{"compound": "indium gallium phosphide (In3GaP4)", "space_group": "#8", "system": "(010)-oriented surface, 4.1 Å film", "method": "DFT-r2SCAN", "theoretical Eg [eV]": 2.25, "measured": "In0.75Ga0.25P (P63mc): band gap 1.6 eV (nanostructure, 10 K, photoluminescence assigned to band-to-band emission)"}
{"compound": "Co-Al compound CoAl6", "space_group": "#12", "system": "(100)-oriented surface, 8.6 Å film", "method": "DFT-PBEsol", "theoretical Eg [eV]": 0.00}
{"compound": "ZrSnGeSi3N8", "space_group": "#160", "method": "GLLB-SC", "theoretical Eg [eV]": 2.18}
{"compound": "HfZrO4 (hafnium zirconate)", "space_group": "#59", "system": "(100)-oriented surface, 5.3 Å film", "method": "DFT (LDA)", "theoretical Eg [eV]": 2.44}
{"compound": "magnesium zinc oxide (MgZnO2)", "space_group": "#160", "system": "(11-20)-oriented surface, 4.9 Å film", "method": "DFT-HSE06", "theoretical Eg [eV]": 3.61, "measured": "Mg0.5Zn0.5O (alloy): band gap 4.5 eV (film, metastable solid solution)"}
{"compound": "CoSi (cobalt monosilicide)", "space_group": "#62", "method": "DFT-PBEsol", "theoretical Eg [eV]": 0.00}
{"compound": "Pb2GeSiO8", "space_group": "#82", "method": "RPBE", "theoretical Eg [eV]": 0.00}
{"compound": "zinc-blende InP", "space_group": "F-43m", "system": "(110) surface, 12.6 Å film", "method": "PBE0@PBE", "theoretical Eg [eV]": 2.26, "measured": "bulk InP (F-43m): band gap 1.35 eV (300 K)"}
{"compound": "Al3Sb2P", "space_group": "I-4m2", "method": "DFT-PBE", "theoretical Eg [eV]": 0.81}
{"compound": "BaNCSI", "space_group": "#11", "method": "HSE06@PBE", "theoretical Eg [eV]": 4.43}
{"compound": "3R-tungsten(IV) sulfide", "system": "2D slab, 1 layer", "method": "PBE0@PBE", "theoretical Eg [eV]": 3.11, "measured": "WS2 (R3m): band gap 2.38 eV (nanostructure, 1 layer, 295 K, scanning tunnelling spectroscopy)"}
{"compound": "Ta-W-Mo compound Ta2WMo2", "space_group": "#8", "system": "(010)-oriented surface, 9.1 Å film", "method": "DFT-PBE", "theoretical Eg [eV]": 0.00}
{"compound": "TaW2", "space_group": "P-3m1", "system": "(10-10) surface, 11.8 Å film", "method": "DFT-PBE", "theoretical Eg [eV]": 0.00}
{"compound": "Ge6Si3C", "space_group": "Cm", "method": "GFN1-xTB (tight binding)", "theoretical Eg [eV]": 0.00}
{"compound": "Ag3O4 (trisilver tetroxide)", "space_group": "#14", "system": "(010)-oriented surface, 13.8 Å film", "method": "DFT-PBE", "theoretical Eg [eV]": 0.00}
{"compound": "SrCdSbF", "space_group": "#129", "system": "(100)-oriented surface, 4.4 Å film", "method": "RPBE", "theoretical Eg [eV]": 0.80}
{"compound": "SnGe2Si3N8", "space_group": "#6", "method": "HSE06@PBE", "theoretical Eg [eV]": 4.03}
{"compound": "ScNi6C2S2", "space_group": "#6", "method": "DFT-PBEsol", "theoretical Eg [eV]": 0.00}
{"compound": "Ga2CS", "space_group": "R3m", "system": "(11-20) surface, 8.8 Å film", "method": "HSE06@PBE", "theoretical Eg [eV]": 1.47}
{"compound": "rhombohedral Bi2Se3", "space_group": "R-3m", "system": "sheet, 1 layer", "method": "vdW-DF", "theoretical Eg [eV]": 1.11, "measured": "Bi2Se3 (tetradymite-type layered, R-3m): optical gap 0.58 eV (few layers, film, 4 layers, optical absorption)"}
{"compound": "Al2Se3 (dialuminum triselenide)", "space_group": "#9", "system": "(010)-oriented surface, 10.0 Å film", "method": "PBEsol+D3", "theoretical Eg [eV]": 1.73, "measured": "bulk Al2Se3 (α, monoclinic, Cc): band gap 3.1 eV"}
{"compound": "Ca2Zn2S3Se", "space_group": "#156", "system": "(11-20)-oriented surface, 8.3 Å film", "method": "HSE06@PBE", "theoretical Eg [eV]": 3.32}
{"compound": "rubidium calcium hydride (Rb2CaH4)", "system": "film with its surfaces parallel to the (001) planes, about 15 Å thick, with Cl for the outermost H", "method": "rev-vdW-DF2", "theoretical Eg [eV]": 3.65}
{"compound": "Zn3SeTe2", "space_group": "#156", "method": "HSE06@PBE", "theoretical Eg [eV]": 1.47}
{"compound": "cadmium zinc sulfide (CdZnS2)", "space_group": "#160", "system": "(11-20)-oriented surface, 4.0 Å film", "method": "HSE06@PBE", "theoretical Eg [eV]": 3.39}
{"compound": "tantalum vanadium molybdenum oxide (TaV2MoO6)", "space_group": "#146", "method": "DFT-r2SCAN", "remark": "doubtful: the run may have ended in a false, metastable or unconverged electronic or spin state", "theoretical Eg [eV]": 0.00}
{"compound": "Al2O3 (aluminum(III) oxide)", "space_group": "#148", "system": "(11-20)-oriented surface, 7.2 Å film", "method": "HSE06@PBE", "theoretical Eg [eV]": 5.34, "measured": "bulk Al2O3 (α, R-3c): band gap 8.7 eV (single crystal)"}
{"compound": "ScCu2InO4", "space_group": "C2/m", "system": "(010) surface, 6.4 Å film", "method": "DFT-HSE06", "theoretical Eg [eV]": 2.10}
{"compound": "aluminum gallium arsenide (AlGaAs2)", "space_group": "#8", "system": "(010)-oriented surface, 17.9 Å film", "method": "HSE06@PBE", "theoretical Eg [eV]": 1.85}
{"compound": "Y2HfSiO7", "space_group": "Cm", "system": "(010) surface, 13.8 Å film", "method": "HSE06@PBE", "theoretical Eg [eV]": 5.49}
{"compound": "scandium vanadium nitride (Sc2VN3)", "space_group": "#164", "system": "(10-10)-oriented surface, 7.9 Å film", "method": "RPBE", "theoretical Eg [eV]": 0.00}
{"compound": "BiSb3Se3Te3", "space_group": "#8", "method": "DFT-HSE06", "theoretical Eg [eV]": 0.36}